SrCuBiTe₃ [P2₁/m, #11]
functional: PET-OMat-S (machine-learned potential)
frequency of the lowest Γ-point optical mode (negative values denote imaginary frequencies): 29.28 cm⁻¹

ordered Ba₀.₅Ca₀.₅ [P3̄m1, #164]
functional: HSE03+SOC
calculated electronic band gap: 0.00 eV

rock-salt ZnO, uniaxially strained by +0.5% along [001]
functional: r2SCAN50
volume: 9.4 Å^3/atom
observed: unstrained ZnO (P63mc): volume = 11.80 Å³/atom (diffraction)

ordered In₀.₆Al₀.₄P₀.₆As₀.₄ [Imm2, #44]
functional: GFN1-xTB (tight binding)
remark: without LO-TO splitting
highest phonon wavenumber at q = 0 (without LO–TO splitting): 394 cm⁻¹

La₂Co₅PtAl₄ [Cmmm, #65]
functional: r2SCAN
remark: doubtful
volume: 16.1 Å^3/atom

ζ′-Au₅Sn, uniaxially strained by +1.5% along [0001]
functional: r2SCAN
density of states N(E) averaged over approximately EF ± 0.2 eV: 0.260 states/eV per atom

ordered CuIn₀.₅Ga₀.₅Te₂ [I4̄2m, #121]
functional: LDA
formation enthalpy: -0.22 eV/atom

LaY₃In₄O₁₂ [Pm, #6]
functional: HSE06
formation enthalpy: -2.62 eV/atom

Sr₂CuO₃ [Immm, #71], (001) biaxial strain, ε = -1.2%
functional: HSE06
frequency of the lowest Γ-point optical mode (negative values denote imaginary frequencies): 117.3 cm⁻¹

Pb₂CdI₆ [P3̄1m, #162], at p = 6 GPa
functional: HSE06+D3
calculated smallest valence-to-conduction band gap at the same k-point: 2.837 eV

BaSr5SSe3Te2 [Cm], -2.4% uniaxial strain along [100], other dimensions held
functional: r2SCAN+D4
calculated electronic band gap: 2.16 eV

Ba₂PdCu [R3m, #160]
functional: HSE06
density of states N(E) averaged over approximately EF ± 0.2 eV: 0.707 states/eV per atom

KIrSe₂ [R3m, #160]
functional: PET-OMat-S (machine-learned potential)
formation enthalpy: -0.62 eV/atom

Sr₂AgAuO₄ [C2/m, #12], (100) biaxial strain, ε = +1%
functional: r2SCAN
calculated electronic band gap: 1.02 eV

SrTiP₂O₈ [P3̄, #147]
functional: HSE06
calculated smallest valence-to-conduction band gap at the same k-point: 4.497 eV
Voigt–Reuss–Hill shear modulus: 21.85 GPa
isotropic Young's modulus in the Voigt–Reuss–Hill (VRH) scheme: 56.61 GPa
c11: 82.85 GPa
c12: 12.25 GPa
c13: 37.99 GPa

K₂PtSe₂ [Cmc2₁, #36], lattice parameters set to K₂PtS₂ values
functional: PBEsol
frequency of the lowest Γ-point optical mode (negative values denote imaginary frequencies): 21.02 cm⁻¹
mean high-frequency relative permittivity: 6.238
mean long-wavelength refractive index: 2.498